Simulation summary

LiNaO in P4/nmm, -1.6% biaxial strain in the (001) plane
functional: PBEsol
E(ε) − E(0): 2.362 meV per atom
mean in-plane stress σ∥ (positive = tensile): -2.011 GPa

diamond-cubic Ge in Fd-3m
functional: LDA
Hill-averaged shear modulus GH: 47.33 GPa
Hill Young's modulus EH: 115.0 GPa
C11: 113.6 GPa
C12: 44.05 GPa
C44: 58.16 GPa
νH: 0.215
measured: shear modulus = 54.5 GPa (isotropic aggregate from single-crystal elastic data), Young's modulus = 132 GPa, C11 = 128.9 GPa (cubic, single crystal), C12 = 48.3 GPa (single crystal, 298 K, adiabatic), C44 = 68.3 GPa (single crystal, 300 K), Poisson's ratio = 0.207 (isotropic average of measured elastic constants)

Hf2TiCN2 in Imm2
functional: PET-OMat-S (machine-learned potential)
remark: without LO-TO splitting
highest phonon wavenumber at q = 0 (without LO–TO splitting): 628 cm⁻¹

AlW6 in #69
functional: PET-OMAD-S (machine-learned potential)
Hill-averaged shear modulus GH: 102.1 GPa
Hill Young's modulus EH: 271.1 GPa

LiNbO3 in #12
functional: PBE
minimum nearest-neighbour distance for Nb: 1.949 Å

WMoSe2Te2 in #156, ε_biax = +2% in the (0001) plane, all other strains zero
functional: HSE06@PBE
remark: doubtful: the step to a band edge, which was taken from another method's bands, may not hold here
calculated Eg: 0.96 eV

TiO2 in P42/nmc, on the lattice of HfO2
functional: GW (G0W0@LDA)
calculated direct gap Eg,dir: 3.254 eV
measured: unstrained TiO2 (anatase, I41/amd): smallest direct gap = 3.98 eV (experiment quoted from earlier work)

Sc2YAlN4 in #123
functional: PBEsol
lowest zone-center optical phonon frequency (negative if imaginary): -186.4 cm⁻¹

6H-CdI2 in #164, (0001) biaxial strain, ε = +3%
functional: PBE+D3(BJ)
remark: without LO-TO splitting
highest phonon wavenumber at q = 0 (without LO–TO splitting): 136 cm⁻¹

Li2PBiO6 in #146
functional: PBEsol
V/N: 10.3 Å^3/atom

MnZn3 in #221
functional: LDA
remark: not the ground state
polycrystalline transverse sound velocity: 2.774 km/s
elastic Debye temperature θD: 395.1 K

Sr2Cr3O8 in C2/m
functional: PBE+U
net magnetization: 0.46 μB per atom